Simulation summary

At the optB86b-vdW level, orthorhombic RbTiO(PO4) (Pna21) shows an orientation-averaged shear modulus G of 52.1 GPa, an effective isotropic Young modulus Y of 130 GPa, an isotropic Poisson's ratio of 0.247, a C11 of 159 GPa, a C12 of 42.0 GPa and a C13 of 47.1 GPa.
At the DFT (LDA) level, cubic RbBH4 (F-43m) shows an orientation-averaged shear modulus G of 10.2 GPa, an effective isotropic Young modulus Y of 26.0 GPa, an isotropic Poisson's ratio of 0.275, a C11 of 48.3 GPa, a C12 of 4.7 GPa and a C13 of 4.7 GPa.
According to rVV10, antifluorite Mg2Ge (Fm-3m) has an orientation-averaged shear modulus G of 41.3 GPa, an effective isotropic Young modulus Y of 96.7 GPa, an isotropic Poisson's ratio of 0.169, a C11 of 104 GPa, a C12 of 20.9 GPa and a C13 of 20.9 GPa. In the lab, it shows a shear modulus of 46.8 GPa (Voigt average from measured stiffnesses), a C11 of 118 GPa (single crystal, 298 K, adiabatic) and a C12 of 23 GPa.
According to DFT-PBE, Si2ON2 (Cmc21) has an orientation-averaged shear modulus G of 93.8 GPa, an effective isotropic Young modulus Y of 227 GPa, an isotropic Poisson's ratio of 0.211, a C11 of 304 GPa, a C12 of 79.7 GPa and a C13 of 51.5 GPa. Experiment gives Si2ON2 (Cmc21) a shear modulus of 100 GPa (ceramic, 99.6% dense), a Young's modulus of 220 GPa (ceramic, hot-pressed) and a Poisson's ratio of 0.2 (ceramic, hot-pressed).
At the DFT-r2SCAN level, rock-salt PbSe shows an orientation-averaged shear modulus G of 29.5 GPa, an effective isotropic Young modulus Y of 74.4 GPa, a C11 of 129 GPa, a C12 of 13.2 GPa, a C13 of 13.2 GPa and a C33 of 129 GPa. In the lab, it shows a shear modulus of 25.3 GPa (rock salt, ultrasonic sound velocity), a Young's modulus of 66.9 GPa (clausthalite), a C11 of 124 GPa (cubic) and a C12 of 19.3 GPa (rock salt, 298 K).
At the r²SCAN+D3 level, gamma-TiAl (P4/mmm) shows an orientation-averaged shear modulus G of 81.8 GPa, an effective isotropic Young modulus Y of 202 GPa, an isotropic Poisson's ratio of 0.234, a C11 of 227 GPa, a C12 of 61.5 GPa and a C13 of 92.2 GPa. When TiAl (γ, P4/mmm) is measured, the shear modulus is 75.7 GPa (298 K), the Young's modulus is 170 GPa (approximate value) and the Poisson's ratio is 0.238.
At the PBE+D3 level, C15 ZrCr2 (Fd-3m) shows an orientation-averaged shear modulus G of 57.7 GPa, an effective isotropic Young modulus Y of 157 GPa, an isotropic Poisson's ratio of 0.363, a C11 of 263 GPa, a C12 of 156 GPa and a C13 of 156 GPa.
At the HSE06+D3 level, åkermanite (Ca2MgSi2O7) shows an orientation-averaged shear modulus G of 42.5 GPa, an effective isotropic Young modulus Y of 112 GPa, an isotropic Poisson's ratio of 0.315, a C11 of 164 GPa, a C12 of 90.9 GPa and a C13 of 57.1 GPa. Experimentally, it has a C11 of 175 GPa (295 K, piezoelectric resonance) and a C13 of 66 GPa (295 K, piezoelectric resonance).
According to AM05, hexagonal WB4 (P63/mmc) has an orientation-averaged shear modulus G of 229 GPa, an effective isotropic Young modulus Y of 552 GPa, an isotropic Poisson's ratio of 0.205, a C11 of 581 GPa, a C12 of 132 GPa and a C13 of 110 GPa.
At the AM05 level, rock-salt CsF shows an orientation-averaged shear modulus G of 9.80 GPa, an effective isotropic Young modulus Y of 25.6 GPa, an isotropic Poisson's ratio of 0.307, a C11 of 39.2 GPa, a C12 of 13.6 GPa and a C13 of 13.6 GPa. When it is measured, the shear modulus is 9.61 GPa (NaCl structure, polycrystal, 298 K, Voigt-Reuss-Hill average of single-crystal constants, from single-crystal elastic constants), the Young's modulus is 25.41 GPa (NaCl structure, polycrystal, 298 K, Voigt-Reuss-Hill average of single-crystal constants, from single-crystal elastic constants), the Poisson's ratio is 0.323 (NaCl structure, polycrystal, 298 K, Voigt-Reuss-Hill average of single-crystal constants, from single-crystal elastic constants), the C11 is 44.06 GPa (NaCl structure, single crystal, 298 K, adiabatic, ultrasonic) and the C12 is 13.8 GPa (NaCl structure).
According to rVV10, monoclinic Ca4LaO(BO3)3 (Cm) has an orientation-averaged shear modulus G of 39.7 GPa, an effective isotropic Young modulus Y of 105 GPa, an isotropic Poisson's ratio of 0.324, a C11 of 154 GPa, a C12 of 66.3 GPa and a C13 of 82.4 GPa.
According to RPBE, cubic AuGa2 (Fm-3m) has an orientation-averaged shear modulus G of 16.6 GPa, an effective isotropic Young modulus Y of 45.5 GPa, an isotropic Poisson's ratio of 0.373, a C11 of 73.8 GPa, a C12 of 52.4 GPa and a C13 of 52.4 GPa.
At the revPBE+D3 level, orthorhombic Cd2SiO4 (Fddd) shows an orientation-averaged shear modulus G of 40.6 GPa, an effective isotropic Young modulus Y of 109 GPa, an isotropic Poisson's ratio of 0.343, a C11 of 176 GPa, a C12 of 61.0 GPa and a C13 of 124 GPa.
According to r²SCAN+D3, HoVO4 (I41/amd) has an orientation-averaged shear modulus G of 56.5 GPa, an effective isotropic Young modulus Y of 151 GPa, an isotropic Poisson's ratio of 0.334, a C11 of 278 GPa, a C12 of 54.7 GPa and a C13 of 93.4 GPa. Experimentally, it has a C11 of 246.4 GPa.
According to vdW-DF2, chalcopyrite ZnGeP2 (I-42d) has an orientation-averaged shear modulus G of 42.9 GPa, an effective isotropic Young modulus Y of 104 GPa, an isotropic Poisson's ratio of 0.210, a C11 of 101 GPa, a C12 of 39.2 GPa and a C13 of 39.4 GPa.
At the DFT-r2SCAN level, cubic Hf3N4 shows an orientation-averaged shear modulus G of 117 GPa, an effective isotropic Young modulus Y of 297 GPa, an isotropic Poisson's ratio of 0.271, a C11 of 402 GPa, a C12 of 124 GPa and a C13 of 124 GPa.
According to optB86b-vdW, yttrium gallium garnet (Y3Ga5O12) has an orientation-averaged shear modulus G of 83.2 GPa, an effective isotropic Young modulus Y of 214 GPa, an isotropic Poisson's ratio of 0.284, a C11 of 268 GPa, a C12 of 113 GPa and a C13 of 113 GPa. As measured, Y3Ga5O12 (Ia-3d) has a shear modulus of 92 GPa (garnet, single crystal, average from measured elastic constants, Brillouin scattering), a Young's modulus of 235 GPa (garnet, single crystal, average from measured elastic constants, Brillouin scattering), a Poisson's ratio of 0.28 (garnet, single crystal, average from measured elastic constants, Brillouin scattering), a C11 of 290 GPa (garnet) and a C12 of 117.3 GPa (ultrasonic velocities).
According to r²SCAN+rVV10, hexagonal ReB4 (P63/mmc) has an orientation-averaged shear modulus G of 243 GPa, an effective isotropic Young modulus Y of 584 GPa, an isotropic Poisson's ratio of 0.200, a C11 of 606 GPa, a C12 of 126 GPa and a C13 of 121 GPa.
According to DFT-r2SCAN, antiferroelectric KCN has an orientation-averaged shear modulus G of 6.13 GPa and an effective isotropic Young modulus Y of 16.5 GPa.
At the SCAN level, tetragonal WSi2 (I4/mmm) shows an orientation-averaged shear modulus G of 199 GPa, an effective isotropic Young modulus Y of 465 GPa, an isotropic Poisson's ratio of 0.170, a C11 of 454 GPa, a C12 of 118 GPa and a C13 of 99.6 GPa. Experiment gives WSi2 (I4/mmm) a shear modulus of 204 GPa, a Young's modulus of 467.9 GPa, a Poisson's ratio of 0.14, a C11 of 442.8 GPa, a C12 of 121.7 GPa and a C13 of 81 GPa.
At the r²SCAN+D3 level, InP shows an orientation-averaged shear modulus G of 34.4 GPa, an effective isotropic Young modulus Y of 88.9 GPa, an isotropic Poisson's ratio of 0.291, a C11 of 100 GPa, a C12 of 56.0 GPa and a C13 of 56.0 GPa. Experimentally, it has a shear modulus of 34.3 GPa (isotropic average of measured elastic constants), a Young's modulus of 86 GPa, a Poisson's ratio of 0.36, a C11 of 101.1 GPa (298 K) and a C12 of 57.6 GPa (single crystal, 298 K).
At the DFT-PBEsol level, bertrandite Be4Si2O7(OH)2 shows an orientation-averaged shear modulus G of 73.3 GPa, an effective isotropic Young modulus Y of 161 GPa, an isotropic Poisson's ratio of 0.0949, a C11 of 207 GPa, a C12 of 2.9 GPa and a C13 of 21.4 GPa.
At the rVV10 level, cubic YB6 (Pm-3m) shows an orientation-averaged shear modulus G of 78.1 GPa, an effective isotropic Young modulus Y of 204 GPa, an isotropic Poisson's ratio of 0.303, a C11 of 453 GPa, a C12 of 32.1 GPa and a C13 of 32.1 GPa. Experiment gives YB6 (Pm-3m) a Young's modulus of 383 GPa.
At the r²SCAN+rVV10 level, cubic LaB6 (Pm-3m) shows an orientation-averaged shear modulus G of 141 GPa, an effective isotropic Young modulus Y of 337 GPa, an isotropic Poisson's ratio of 0.192, a C11 of 498 GPa, a C12 of 25.2 GPa and a C13 of 25.2 GPa. Measurements on it find a Young's modulus of 400 GPa, a Poisson's ratio of 0.2, a C11 of 474 GPa (single crystal, 200 K, ultrasonic) and a C12 of 18 GPa (single crystal, 200 K, ultrasonic).
According to optB86b-vdW, Bi4Si3O12 (I-43d) has an orientation-averaged shear modulus G of 53.1 GPa, an effective isotropic Young modulus Y of 126 GPa, an isotropic Poisson's ratio of 0.190, a C11 of 146 GPa, a C12 of 29.0 GPa and a C13 of 29.0 GPa.
At the r²SCAN+D3 level, fluorite CdF2 shows an orientation-averaged shear modulus G of 35.4 GPa, an effective isotropic Young modulus Y of 96.4 GPa, an isotropic Poisson's ratio of 0.361, a C11 of 194 GPa, a C12 of 76.5 GPa and a C13 of 76.5 GPa. In the lab, it shows a shear modulus of 33 GPa, a Poisson's ratio of 0.358 (fluorite, 295 K, Hill average of single-crystal constants, ultrasonic pulse), a C11 of 186 GPa (fluorite, single crystal, 300 K, ultrasonic) and a C12 of 66.2 GPa (fluorite, single crystal, 295 K).
At the rev-vdW-DF2 level, strontianite (SrCO3) shows an orientation-averaged shear modulus G of 31.8 GPa, an effective isotropic Young modulus Y of 81.6 GPa, an isotropic Poisson's ratio of 0.284, a C11 of 74.2 GPa, a C12 of 33.2 GPa and a C13 of 43.6 GPa. Measurements on it find a shear modulus of 31 GPa (Brillouin scattering).
At the DFT (LDA) level, 3R-CuCrO2 shows an orientation-averaged shear modulus G of 48.3 GPa, an effective isotropic Young modulus Y of 132 GPa, an isotropic Poisson's ratio of 0.363, a C11 of 165 GPa, a C12 of 86.6 GPa and a C13 of 184 GPa. Experimentally, it has a C11 of 242 GPa (experimental value quoted from Aktas et al.).
At the rev-vdW-DF2 level, hexagonal ReB2 (P63/mmc) shows an orientation-averaged shear modulus G of 274 GPa, an effective isotropic Young modulus Y of 649 GPa, an isotropic Poisson's ratio of 0.184, a C11 of 644 GPa, a C12 of 160 GPa and a C13 of 127 GPa. Experiment gives it a shear modulus of 273 GPa (hexagonal ReB2 type, 295 K, resonant ultrasound spectroscopy), a Young's modulus of 712 GPa (polycrystal, nanoindentation), a Poisson's ratio of 0.163 (polycrystal, 300 K, resonant ultrasound spectroscopy), a C11 of 674 GPa (hexagonal ReB2 type, 295 K, resonant ultrasound spectroscopy), a C12 of 192 GPa (hexagonal ReB2 type, 295 K, resonant ultrasound spectroscopy) and a C13 of 185 GPa (295 K, resonant ultrasound spectroscopy).
According to SCAN, InSb has an orientation-averaged shear modulus G of 22.3 GPa, an effective isotropic Young modulus Y of 57.0 GPa, an isotropic Poisson's ratio of 0.281, a C11 of 62.7 GPa, a C12 of 33.7 GPa and a C13 of 33.7 GPa. When it is measured, the shear modulus is 24.2 GPa (zincblende, isotropic polycrystal average), the Young's modulus is 61.9 GPa (zincblende, isotropic polycrystal average), the Poisson's ratio is 0.298 (isotropic average of measured elastic constants), the C11 is 67.2 GPa (single crystal, 298 K, adiabatic) and the C12 is 36.45 GPa (zincblende).
According to PBE+D3, clinopyroxene CaMgSi2O6 has an orientation-averaged shear modulus G of 69.1 GPa, an effective isotropic Young modulus Y of 171 GPa, an isotropic Poisson's ratio of 0.241, a C11 of 207 GPa, a C12 of 72.9 GPa and a C13 of 57.7 GPa. Measurements on it find a shear modulus of 64.9 GPa (diopside, single crystal, 298 K, isotropic aggregate value), a Young's modulus of 165 GPa (diopside, polycrystal, quasi-isotropic average) and a Poisson's ratio of 0.26 (diopside, polycrystal, quasi-isotropic average).
At the DFT-r2SCAN level, K (Im-3m) shows an orientation-averaged shear modulus G of 1.28 GPa, an effective isotropic Young modulus Y of 3.41 GPa, an isotropic Poisson's ratio of 0.336, a C11 of 4.0 GPa, a C12 of 3.2 GPa and a C13 of 3.2 GPa. In the lab, it shows a shear modulus of 1.3 GPa (bcc), a Young's modulus of 3.6 GPa (bcc), a Poisson's ratio of 0.35 (bcc), a C11 of 3.7 GPa (cubic, single crystal, 295 K) and a C12 of 3.14 GPa (A2, single crystal, 298 K, adiabatic).